Simulation summary

Q: What does PET-OMat-S (machine-learned potential) give for BeHg₅S₃Se₃ (space group P3m1)?
A: The bulk elastic modulus is 48 GPa.

Q: What does HSE06+D3(BJ) give for C7H11NO5 (space group P-1)?
A: The atomic volume is 8.8 Å^3/atom.
In experiments on it, the volume is 9.05 Å³/atom (295 K, diffraction).

Q: What does GGA-PBEsol give for HoSCl (space group Pmmn)?
A: The maximum atom-resolved spin moment is 3.768 μ_B.

Q: What does Stillinger-Weber (force field) give for Hg2Cd3Te5 (space group R3m)?
A: The lowest zone-centre optic mode frequency (negative when imaginary) is 24.79 1/cm.

Q: What does MS-PBEl give for Ag₄Pd₅ (space group I4/m)?
A: The D(E) averaged from about 0.2 eV below to about 0.2 eV above EF is 0.626 states/eV per atom.

Q: What does GGA-PBEsol give for HgPb3Se2Te2 (space group Cmmm) (-1.2% biaxial strain in the (010) plane)?
A: The average in-plane stress (tensile positive) is -1.697 GPa.

Task: estimate the r²SCAN result for Ni₂Ru₄Lu₅Y (space group I4/mmm) (at 3 GPa).
Answer: D(E) averaged from about 0.4 eV below to about 0.4 eV above EF 0.470 states/eV per atom

Task: estimate the HSE result for CdBe₂Se₃ (space group Cc).
Answer: mass density 4.995 g/cm3, average nearest-neighbor distance 2.292 Å, a-axis length 6.670 Å, lattice parameter b 11.67 Å, length of lattice vector c 6.602 Å and conventional unit-cell parameter β 108.1 °